First-principles data

r2SCAN predicts that Rh2CaGeP in I4mm, no. 107 has an electronic density of states near the Fermi level (within about 0.2 eV) of 0.499 states/eV per atom.

optB88-vdW predicts that a Ba dopant on a K site (next to 3 As, 6 K and 1 P) in ZnK4AsP in R3m, no. 160 (1 of 16 replaced) (remark: doubtful: it includes the strain energy of another functional's geometry) has an energy of substitution of -0.10 eV.

PET-MAD-S 1.6 (machine-learned potential) gives Sb substituting for Te (site 3 of 3) in Pb2SeTe in Pm (1 in 6) an energy of substitution of 0.98 eV.

r2SCAN-L predicts that NiMgO3 in Pnma, no. 62 (remark: doubtful: it includes the strain energy of another functional's geometry) has a ΔHf of -1.65 eV atom⁻¹.

MEAM (force field) predicts that Pt4Co in R-3m, no. 166 has a Voigt–Reuss–Hill shear modulus of 72.68 GPa, a polycrystalline Young's modulus (Hill) of 200.2 GPa, an elastic tensor component C11 of 384.2 GPa, an elastic tensor component C12 of 223.5 GPa, an elastic tensor component C13 of 215.4 GPa and an elastic tensor component C33 of 375.5 GPa.

DD-PBE0 predicts that a W dopant on a Si site in pyrite-type SiN2 (1 of 16 replaced) has a computed widest DOS gap near the Fermi level EF of 2.220 eV, a computed energy of the lowest unoccupied state relative to the highest occupied state of 1.948 eV, a net spin magnetic moment per cell of 2 μ_B and a maximum local spin moment of 1.546 μ_B.

LDA predicts that SnNbS2Se2 in P-1, no. 2 has an electronic density of states near the Fermi level (within about 0.4 eV) of 0.390 states/eV per atom.

SOGGA gives a Cd dopant on an Al site (site 5 of 5) in Al5Ag3 in P4mm, no. 99 (1 of 20 replaced) an energy of substitution of 0.21 eV.

r2SCAN+D3(BJ) predicts that the Ti2Al2BaO8(10-11) surface in P-3, no. 147 (film thickness 8.2 Å) has an E_surf of 0.95 J/m^2.

HSE12 predicts that the (10-10) surface of Mg2Ge in P-62m (18.5 Å film) has a computed band gap of 0.00 eV. In experiments on bulk Mg2Ge (Fm-3m), the band gap is 0.57 eV (optical indirect gap).

HSEsol+SOC gives an isolated sheet of HBiSe2O6 in Cc, no. 9 (3-layer stack) (remark: doubtful) an E_vac − E_CBM of 2.84 eV.

PBEsol predicts that the SnLa2BaO6(001) surface in P2_1/c, no. 14 (film thickness 4.4 Å) has a VBM depth below vacuum of 3.49 eV.

r2SCAN gives NiMoTiHf in F-43m, no. 216 an electronic density of states near the Fermi level (within about 0.4 eV) of 0.578 states/eV per atom.

LDA predicts that RuFeSr2O6 in Fm-3m, no. 225 has an electronic density of states near the Fermi level (within about 0.4 eV) of 0.566 states/eV per atom, a DOS spin polarization near EF of 38.80 % and a maximum local spin moment of 3.305 μ_B.

LDA gives a Sn dopant on an In site in InRuBa2O6 in Fm-3m, no. 225 (1 of 4 replaced) (remark: not the ground state) a net spin magnetic moment per cell of 11.07 μ_B and a maximum local spin moment of 1.752 μ_B.

HISS+SOC predicts that Y3LaSi4 in Amm2, no. 38 has an electronic density of states near the Fermi level (within about 0.4 eV) of 0.473 states/eV per atom and an excess enthalpy over a mechanical mixture of Cmcm LaSi and Cmcm YSi of 35.76 meV atom⁻¹.

r2SCAN+D3(BJ) predicts that a neutral In interstitial in In6Ga2Se7S in P3m1 (48-atom cell) has a maximum host-atom displacement of 0.402 Å.

PET-OMat-S (machine-learned potential) gives the neutral N vacancy (site 3 of 5) in TiHf5CN5 in Pm, no. 6 (vs. pure elements, 24 atoms/cell) a defect formation energy of 3.20 eV.

PET-OMAD-S (machine-learned potential) gives Pd2PtIrGe4 in Pm, no. 6 a Voigt–Reuss–Hill shear modulus of 57.79 GPa, a polycrystalline Young's modulus (Hill) of 154.2 GPa, a frequency of the highest optical mode at Γ in the computed cell of 253.3 1/cm, an excess enthalpy over a mechanical mixture of Pmn21 IrPdGe2 and Pmn21 PtPdGe2 of -1.469 meV atom⁻¹, a VRH Poisson's ratio of 0.334 and a longitudinal wave velocity of the polycrystalline aggregate of 4.443 km/s.

HSE06 predicts that MnBaF4 in Cmc2_1, no. 36 (remark: not the ground state) has a ΔHf of -3.48 eV atom⁻¹.

r2SCAN+D3(BJ) predicts that a Hg dopant on an Al site in Al2O3 in Pbcn, no. 60 (1 of 16 replaced) (remark: doubtful: the cell isn't fully relaxed) has a net spin magnetic moment per cell of 1 μ_B and a maximum local spin moment of 0.233 μ_B.

optB88-vdW gives the PdY2Ge(100) surface in P2_1/m, no. 11 (film thickness 10.8 Å) a work function of 3.23 eV.

r2SCAN-L predicts that a Cu dopant on a Ti site in CsCl-type RuTi (12.5% Cu doping) has an electronic density of states near the Fermi level (within about 0.4 eV) of 0.604 states/eV per atom.

SOGGA predicts that the Cu4RuY5(110) surface in P4/mmm, no. 123 (film thickness 9.6 Å) (remark: doubtful: it includes the strain energy of another functional's geometry) has an E_surf of 1.33 J/m^2.